DFT results

Q: What does PBE give for a (100) slab of thorium ruthenium boride (ThRuB2) [No. 62]?
A: The work function is 3.9 eV.

Q: What does r²SCAN give for BaCu4S3 [Cmcm]?
A: The formation energy is -0.8 eV per atom.

Q: What does r²SCAN give for Ca2TeI2 [No. 166]?
A: The electronic permittivity by r2SCAN is 4.27.

Q: What does r2SCAN+D4 give for ThS2 (thorium disulfide) [No. 186]?
A: The formation energy is -2.2 eV per atom.
When ThS2 (Pnma) is measured, the formation enthalpy is -626.3 kJ/mol (298 K).

Q: What does HSE (33% exact exchange) defect energies in mass action give for ZnTe doped to 10^17.9 cm⁻³ with arsenic and grown at 950 °C with the anion chemical potential a fraction 0.25 of the way from the anion-poor to the anion-rich limit (remark: in holes, at the solubility limit)?
A: The log10 of the doping limit per cm³ is 19.65.

Q: What does r²SCAN give for gadolinium manganese silicide (GdMnSi) [No. 129] (remark: the magnetic order is undecided)?
A: The net magnetic moment is 2.6 μB per atom.
As measured, it has a saturation moment per atom of 1.7 μB (PbFCl type, 77 K, magnetisation).

Q: What does HSE (33% exact exchange) defect energies in mass action give for GaSb doped to 10^20.54 cm⁻³ with beryllium and grown at 700 °C with the anion chemical potential a fraction 1 of the way from the anion-poor to the anion-rich limit (remark: in holes, at the solubility limit)?
A: The log10 of the doping limit per cm³ is 20.12.

Q: What does r²SCAN give for nickel cadmium boride (Ni4CdB4) [No. 59]?
A: The net magnetic moment is 0.0 μB per atom.

Task: estimate the LDA result for (111)-oriented silicon with a mixed monolayer (⅓ SH, ⅔ H) under an applied strain of −2.3%.
Answer: grafting energy -0.167 eV per site, ionisation potential 4.73 eV and electron affinity 4.51 eV

Q: What does r²SCAN give for Sr2HfO4 [Pbca]?
A: The theoretical band gap is 4.6 eV.

Q: What does r²SCAN give for BaAl3 intermetallic [No. 119]?
A: The formation energy is -0.2 eV per atom.

Q: What does r²SCAN give for TlPbErO3 [Pnma]?
A: The volume is 18 Å³ per atom.

Q: What does r2SCAN+rVV10 give for lanthanum palladium hydride (LaPd3H) [No. 221]?
A: The formation energy is -0.6 eV per atom.

Q: What does BEEF-vdW give for sodium tungsten molybdenum oxide (Na16W5Mo3O32) [No. 215]?
A: The formation energy is -2.2 eV per atom.

Task: estimate the a learned potential, on a structure that the potential relaxed and DFT didn't result for barium nickel germanide (BaNiGe) [No. 62].
Answer: volume by a learned potential, on a structure that it relaxed and DFT didn't 24.69 Å³ per atom, formation energy by a learned potential, on a structure that it relaxed and DFT didn't -0.534 eV per atom and energy above rivals by a learned potential, on a structure that it relaxed and DFT didn't -28 meV per atom
In experiments on it, the volume is 25.03 Å³/atom (293 K, diffraction).

Q: What does PBE give for a (0001) slab of scandium zirconium telluride (ScZr2Te6) [No. 162]?
A: The work function is 5.4 eV.

Q: What does r2SCAN+rVV10 give for a (10-11) slab of strontium molybdenum nitride (SrMo2N3) [No. 187] (remark: perhaps lowered by a distortion)?
A: The surface energy is 1.3 J/m².

Q: What does r²SCAN give for AcBO3 [Pm-3m]?
A: The volume is 10 Å³ per atom.

Task: estimate the r²SCAN result for hafnium lead boride (Hf2Pb2B) [No. 164].
Answer: volume 23 Å³ per atom

Q: What does r2SCAN+rVV10 give for copper mercury aluminum telluride (CuHg2AlTe4) [No. 121]?
A: The density is 6.79 g/cm³, the energy above competing phases is 7 meV/atom and the cohesive energy is 2.69 eV/atom.

Q: What does r2SCAN+rVV10 give for YPd3Se4 [Pm-3n]?
A: The density is 7.13 g/cm³, the cohesive energy is 4.45 eV/atom and the states at Fermi level is 0.386 per eV per atom.

Q: What does r2SCAN+rVV10 give for GeTa2Se2 [No. 160]?
A: The net magnetic moment is 0.0 μB per atom.

Q: What does r²SCAN give for Ba2Zn2ClF7 [No. 11]?
A: The volume is 16 Å³ per atom.
As measured, Ba2Zn2ClF7 (P21/m) has a volume of 15.92 Å³/atom (diffraction).

Q: What does the study of a molecule's splitting in DFT (r2SCAN, on a path from the gas that only a learned potential relaxed) give for a (100) slab of antiperovskite La3InC (remark: on the La2C side of (100))?
A: The barrier to splitting gaseous H2 in r2SCAN is 0.00 eV.